First-principles data

- Sr2Cd4AlInSi2 (space group C2): DFT (r2SCAN) volume per atom 24 Å³/atom
- wurtzite-stannite MgCu2SiS4, -3.6% biaxial strain in the (010) plane, other dimensions held: DFT-LDA theoretical band gap Eg 2.1 eV; vs experiment: unstrained MgCu2SiS4 (Pmn21): band gap = 3.2 eV (powder, UV/Vis/NIR diffuse reflectance)
- RbYTe2 (space group R3m), on the lattice of CsYTe2: optB88-vdW theoretical direct gap Eg,dir 1.671 eV
- SnPtSe4 (space group Imma): HSE12 theoretical band gap Eg 1.3 eV
- MoRuHg (space group I4mm), on the lattice of MoRuAu: optB88-vdW DOS near EF (about ±0.2 eV) 0.648 states/eV per atom, average vF 3.279 10⁵ m/s
- LiRuF6 (space group R-3): TASK theoretical band gap Eg 2.2 eV
- PtB (space group I41/amd), on the lattice of NiB: DFT (PBEsol) resistivity ρ at 300 K 14 μΩ-cm
- SrMgHfPt2 (space group I-4m2): HSE12s volume per atom 23 Å³/atom
- Ti2NbAlC2 (space group P63mc): DFT (PBEsol) lowest zone-center optical phonon frequency (negative if imaginary) 73.90 1/cm, phonon resistivity ρph perpendicular to c at T = 300 K 30.24 μΩ-cm, phonon-induced electrical resistivity in the c direction at 300 K 48.87 μΩ-cm, electron-phonon mass enhancement parameter λ 0.248, conduction-electron mean free path at 300 K 7.269 nm
- chalcopyrite magnesium silicon phosphide: DD-r²SCANH theoretical band gap Eg 2.2 eV; vs experiment: band gap = 2.03 eV (chalcopyrite)
- Mg2PbSiP4 (space group I-4), on the lattice of Mg2PbSiAs4: HISS theoretical band gap Eg 1.9 eV
- Ba2Sr3Pd (space group Immm): DFT (PBEsol) volume per atom 47 Å³/atom
- AlGaSe4 (space group P1): r²SCAN+D3(BJ) ρ 4.421 g/cm³, mean nearest-neighbour distance 2.364 Å, average distance between Ga and its 4 nearest neighbours 2.437 Å, average distance between Al and its 4 nearest neighbours 2.418 Å
- Ge7S5Se2 (space group R-3m): DFT (r2SCAN) ρ 4.819 g/cm³, mean nearest-neighbour distance 2.720 Å, lattice constant a 3.862 Å, cell length c 66.16 Å, Ge-site bond length averaged over the 6 nearest neighbours 2.730 Å
- ZnAlGaSe3Te (space group P1): PET-OMAD-S (machine-learned potential) B0 38 GPa
- Ag2CuAsS4 (space group I-4): PET-OMAD-S (machine-learned potential) C44 23.22 GPa, isotropic Poisson ratio (VRH) 0.390, longitudinal sound speed in the polycrystalline material 4.285 km/s, vt (polycrystal) 1.822 km/s, elastic-constant Debye temperature TD 224.8 K
- H2GaBr5 (space group P1): rVV10 (remark: without LO-TO splitting) ω_max(Γ) 2234 1/cm
- Ba2Cd2O2SeTe (space group P3m1): DFT (PBEsol) (remark: doubtful) ⟨ε∞⟩ 5.979, n_avg (long-wavelength limit, mean over directions) 2.445
- chalcopyrite magnesium germanium arsenide, at 1.5 GPa: hybrid DFT (HSE06) theoretical direct gap Eg,dir 1.651 eV
- YPt5Te (space group P4/mmm): PET-OMat-S (machine-learned potential) polycrystalline shear modulus in the Voigt-Reuss-Hill approximation 44.41 GPa, VRH Young's modulus 121.1 GPa, C11 199.1 GPa, C12 129.2 GPa, C13 120.8 GPa, C33 193.8 GPa
- AlB2-type lutetium diboride: r²SCAN+SOC theoretical band gap Eg 0.0 eV
- Ti2InAl3 (space group Cmmm): MS-B86bl (remark: doubtful: it includes the strain energy of another functional's geometry) formation energy per atom -0.3 eV per atom
- GaAg3 (space group P-6m2): PET-OMat-S (machine-learned potential) volume per atom 18 Å³/atom
- LiBeAs (space group P4/nmm), -3% biaxial strain in the (100) plane: GW (G₀W₀@PBE) theoretical direct gap Eg,dir 1.644 eV